Simulation summary

| Formula | Symmetry | System | Method | Remark | Result | expt. |
|---|---|---|---|---|---|---|
| Pt4GeSi | P4/mmm | - | DFT-LDA | - | density of states within about 0.2 eV of the Fermi level 0.278 states/eV per atom | - |
| AlCuTi2 | P4/mmm, #123 | - | PBEsol+DMFT | - | largest lasting moment of a d shell in the paramagnet 0.401 μB; largest instantaneous moment of a d shell 1.693 μB; mass enhancement of the quasiparticles 1.420 | - |
| In2SbTe | P4/mmm | - | HSE | - | density of states within about 0.2 eV of the Fermi level 0.260 states/eV per atom; mean Fermi velocity 11.92 10⁵ m/s | - |
| ScTeSe | Cm | - | MS-B86bl | - | volume 28.8 Å³/atom | - |
| RbBaSb | P63/mmc | - | LAK | - | hole mass (harmonic mean over directions) 0.214 m_e | - |
| CuZrGe2 | P4/nmm, #129 | - | r²SCAN | - | volume 16.5 Å³/atom | - |
| CdAgSr2 | Amm2, #38 | - | PET-OMAD-S (machine-learned potential) | - | lowest optical phonon at the zone centre (negative if imaginary) 72.54 cm⁻¹ | - |
| GaIn2Zn3Pd3Rh3 | Cmm2, #35 | - | PET-OMat-S (machine-learned potential) | - | formation energy -0.50 eV/atom | - |
| ZnZr2Si2 | C2/c, #15 | - | HSE03 | - | computed band gap 0.00 eV | - |
| Au2ZnSiS2Se2 | C2 | - | HSE | - | lowest optical phonon at the zone centre (negative if imaginary) 39.81 cm⁻¹ | - |
| GaNbO4 (gallium orthoniobate) | F-43m, #216 | - | GGA-PBEsol | - | Poisson's ratio (Hill average) 0.414; longitudinal speed of sound in a polycrystal 6.749 km/s; transverse speed of sound in a polycrystal 2.585 km/s; elastic Debye temperature 298.5 K | - |
| CdMg2BeTe4 | P-42m, #111 | - | r²SCAN | - | hole mass (harmonic mean over directions) 0.410 m_e; highest zone-centre vibration of the computed cell 392.2 cm⁻¹; energy of mixing from BeCd3Te4 and BeMg3Te4 in the P-43m structure -0.174 meV/atom | - |
| ordered In0.5Ga1.5SSe2 | P1, #1 | - | HSE | - | computed band gap 2.20 eV | - |
| GeSi5 | I-4m2, #119 | -0.8% uniaxial strain parallel to [001] | Tersoff (force field) | - | energy relative to the unstrained cell 0.385 meV/atom; uniaxial stress, positive in tension -0.755 GPa | - |
| Ca3CoC4 | C2/m | +1% biaxial strain in the (100) plane | GGA-PBEsol | - | density of states within about 0.2 eV of the Fermi level 0.302 states/eV per atom; energy relative to the unstrained cell 0.813 meV/atom; mean in-plane stress, positive in tension 0.847 GPa | - |
| RbCl (rubidium chloride) | P63/mmc, #194 | - | r²SCAN | - | highest zone-centre vibration of the computed cell 146.8 cm⁻¹ | - |
| BiTlAg2Cl6 | R3, #146 | +2% biaxial strain parallel to (0001) | r²SCAN | without LO-TO splitting | highest zone-center phonon 251 cm-1 | - |
| PdNiTi2La | I4mm, #107 | - | DFT-LDA | - | density of states within about 0.2 eV of the Fermi level 0.922 states/eV per atom | - |
| Al2AuZr2 | P4/mbm, #127 | - | PET-OMat-S (machine-learned potential) | - | shear modulus (Hill average) 77.34 GPa; Young's modulus (Hill average) 188.0 GPa; elastic constant C11 201.8 GPa; elastic constant C12 77.20 GPa; elastic constant C13 66.94 GPa; elastic constant C33 170.4 GPa | - |
| CuAgLi | Imm2, #44 | at the lattice parameters of AuAgCu | HSE | - | density of states within about 0.2 eV of the Fermi level 0.243 states/eV per atom | - |
| MoZn3O6 | R3, #146 | +2% biaxial (0001) strain at constant perpendicular cell length | GGA-PBEsol | - | energy relative to the unstrained cell 6.150 meV/atom; mean in-plane stress, positive in tension 3.528 GPa | - |
| ordered TaGe0.5Si1.5 | P4/nmm, #129 | - | r²SCAN | - | volume 14.9 Å³/atom | - |
| LiYS2 | P-3m1 | - | GGA-PBEsol | - | volume 20.0 Å³/atom | - |
| rocksalt indium mononitride | Fm-3m, #225 | strained +2.25% in shear between [110] and [001] | MACE-MPA-0 (machine-learned potential) | - | lowest optical phonon at the zone centre (negative if imaginary) 211.1 cm⁻¹ | - |
| AsF4 | P1, #1 | P = 6 GPa | vdW-DF-C09 | - | volume 11.1 Å³/atom | - |
| CuWTi2 | P4/mmm, #123 | - | r²SCAN | - | formation energy -0.05 eV/atom | - |
| GdSbO4 | P2/c | - | HSE | - | transverse speed of sound in a polycrystal 3.058 km/s; elastic Debye temperature 430.9 K | - |
| In3Al2P3As2 | Imm2 | -2% biaxial strain in the (001) plane | GGA-PBEsol | - | energy relative to the unstrained cell 5.997 meV/atom; mean in-plane stress, positive in tension -2.021 GPa | - |
| Al2RuZr | F-43m, #216 | - | WC | doubtful: the gap is so narrow that the bands may be inverted | hole mass (harmonic mean over directions) 0.439 m_e | - |
| D1a Ni4W | - | +2% uniaxial strain parallel to [100] | CHGNet 0.3.0 (machine-learned potential) | - | volume 11.7 Å³/atom | unstrained Ni4W (I4/m): volume 11.67 Å³/atom (diffraction) |
| GaWHfC | P-3m1, #164 | - | GGA-PBEsol | - | resistivity at 300 K 37.4 μΩ cm | - |
| SnInPd | F-43m, #216 | - | HSE | - | density of states within about 0.4 eV of the Fermi level 0.320 states/eV per atom | - |